First-principles data

Compound & Space group & Case & Functional & Remark & Volume [Å³/atom] & experiment \\
\hline
B2 AuCd & Pm-3m & - & r2SCAN & - & 18.8 & volume 18.30 Å³/atom (diffraction) \\
Ag3Zn3Sn2 & Pmm2 & - & PBE & - & 19.5 & - \\
NaLiSO & P3m1 & - & SevenNet-0 (machine-learned potential) & - & 16.4 & - \\
TiTaSi2 & Pmm2 & - & PBE & - & 15.3 & - \\
Mo4S5Te3 & Pm & under uniaxial strain of +1% in the [010] direction & PBE+D3(BJ) & - & 19.9 & - \\
Cu4Zn4AsP3 & P-43m & - & PBE & - & 15.8 & - \\
K5AuCO & R3m & - & PBE & doubtful & 34.8 & - \\
YSc4AlN6 & P4mm & - & MACE-MPA-0 (machine-learned potential) & - & 11.8 & - \\
Sc2YAl2N5 & C2/m & - & PBE & - & 11.0 & - \\
InCuO & Cmme & external pressure of 15 GPa & PBEsol & - & 13.3 & - \\
clinopyroxene MgGeO3 & C2/c & at 4.5 GPa & PET-MAD-S 1.6+D3(BJ) (machine-learned potential) & - & 10.4 & MgGeO3 (C2/c) at ambient pressure: volume 10.88 Å³/atom (293 K, diffraction) \\
TaSi3C2Ge2 & P3m1 & - & rVV10 & - & 15.7 & - \\
EuNi4Ge2 & P42/mnm & - & PBE+U & - & 14.8 & - \\
CoPdNi2Si8 & Cm & biaxial ε∥ = +1.6%, (001) plane & PBEsol & - & 13.7 & - \\
Pb2Ge5C & P3m1 & - & MACE-MPA-0 (machine-learned potential) & - & 24.2 & - \\
SnGe3 & P3m1 & biaxial ε∥ = -0.8%, (0001) plane & PBEsol & - & 25.4 & - \\
LiMg2 & P63/mmc & - & PET-OMat-S (machine-learned potential) & - & 21.6 & - \\
Mn2Ni4HgGe & R-3m & - & SevenNet-l3i5 (machine-learned potential) & - & 13.0 & - \\
ScPb2TaO6 & P4/mmm & - & WC & - & 13.3 & - \\
YPt2InP & P4/nmm & external pressure of 10 GPa & PET-OMAD-S (machine-learned potential) & - & 17.9 & - \\
PbAl2ZrO6 & P4/mmm & - & r2SCAN & - & 10.2 & - \\
Cu2TeSe & P-6m2 & - & PBE & - & 19.1 & - \\
W3NbS4Te4 & P3m1 & - & r2SCAN+D3(BJ) & - & 21.7 & - \\
MgTi2O4 & Fd-3m & biaxial ε∥ = -1%, (001) plane & PBEsol & doubtful & 10.6 & - \\